Calculated properties

r²SCAN+rVV10 gives 24R-SiC an average volume per atom of 10 Å³ per atom. Experimentally, SiC (R3m) has a volume of 10.37 Å³/atom (24-layer polytype, diffraction).

G0W0 from r²SCAN, before the exciton predicts that calcium hafnium oxide (Ca2Hf3O8) [C2/m, monoclinic] has a one-shot GW bandgap before subtracting the exciton binding energy of 6.64 eV.

r²SCAN, against HSE06's band edges gives the point defect H_i in Cu2CdGeTe2S2 [C2, monoclinic] a donor level below the CBM of 0.29 eV, an energy separation between the deepest defect level and the nearest band edge of 0.29 eV, an acceptor ionization energy of 0.76 eV and a formation energy of interstitial H⁺ with the Fermi level at the valence band maximum of 1.04 eV.

RPBE gives the (310) surface of PdAg2S [Cmcm] (remark: perhaps lowered by a distortion) a γ_surf of 0.4 J m⁻².

r2SCAN meta-GGA predicts that a (211)-oriented pyrochlore Sm2Sn2O7 surface (remark: perhaps lowered by a distortion) has a γ_surf of 1.9 J m⁻².

r2SCAN meta-GGA predicts that a (001) slab of magnesium nickel silicide (MgNi2Si2) [I4/mmm, tetragonal] (spin-paired calculation) has a vacuum work function of 3.4 eV.

r²SCAN+rVV10 gives AgSbTe [C2/m] an elastic shear modulus of 16 GPa and an elastic modulus (E) of 41 GPa.

RPA, on RPBE's structures predicts that the (0001) surface of NdNi4Ga6 [P-6m2] has an adsorption energy of CO in the random phase approximation of -1.50 eV.

r2SCAN meta-GGA gives alpha-Hf2O(PO4)2 a crystallographic density Dx of 5.51 g/cm^3, an energy relative to competing phases of -23 meV atom⁻¹ and an E_coh of 6.59 eV per atom.

r²SCAN+rVV10 gives Pb27Ti2MoO33 [P1] a bulk modulus K of 42 GPa.

a hydrogen-like model (on r²SCAN+rVV10's band mass) gives the point defect P_Te in zinc telluride (ZnTe) [P6422, hexagonal] (remark: a hydrogen-like estimate) an acceptor ionization energy of 0.02 eV and an energy separation between the deepest defect level and the nearest band edge of 0.02 eV.

r²SCAN+rVV10 predicts that Y2TeSe [R3m] has an average volume per atom of 26 Å³ per atom.

r2SCAN meta-GGA gives Sc5BSe4 [C2/m, monoclinic] an average volume per atom of 19 Å³ per atom.

HSE06 hybrid DFT gives Ruddlesden–Popper Li2SrTa2O7 [I4/mmm, tetragonal] a calculated electronic band gap of 3.7 eV. When Li2SrTa2O7 (I4/mmm) is measured, the band gap is 3.9 eV (powder, diffuse reflectance).

r2SCAN meta-GGA predicts that CaMg3Ag2 intermetallic [P6/mmm, hexagonal] has a bulk modulus K of 46 GPa.

the spin-polarised Bethe-Salpeter equation (on G0W0's levels from HSE06) gives palladium zirconium fluoride (PdZrF6) [R-3, rhombohedral] a lowest crystal-field (d-d) exciton energy calculated with the BSE of 0.91 eV.

r2SCAN meta-GGA gives zinc beryllium selenide (ZnBeSe2) [I-42d, tetragonal] a clamped-ion permittivity ε∞ computed with the r2SCAN functional of 6.01.

the study of doping limits (r²SCAN, against HSE06's band edges) predicts that strontium selenide (SrSe3) [P-421m, tetragonal] has an n-type doping limit below the CBM of 0.694 eV and a VBM-referenced Fermi energy at the hole-doping limit of 0.00 eV.

r2SCAN meta-GGA predicts that CaAg2Zn3 [P6/mmm] has an elastic shear modulus of 32 GPa and an elastic modulus (E) of 85 GPa.

r2SCAN meta-GGA predicts that a neutral Fe vacancy in Fe3Ni4Ga [I4/mmm] has a vacancy-induced change in total magnetic moment of -2.82 μ_B.

r2SCAN meta-GGA gives Mg12Cu4Zn8Sn12N [P3m1] (no spin) an average volume per atom of 21 Å³ per atom.

HSE06 hybrid DFT predicts that Ga2GeO5 [Pnnm] has an E_f of -1.9 eV per atom.

r2SCAN meta-GGA gives barium zirconium vanadium fluoride (Ba2Zr3VF20) [P1, triclinic] an elastic shear modulus of 18 GPa and an elastic modulus (E) of 47 GPa.

r²SCAN+rVV10 gives CeCoSb2 [P4/nmm] an elastic shear modulus of 48 GPa and an elastic modulus (E) of 115 GPa.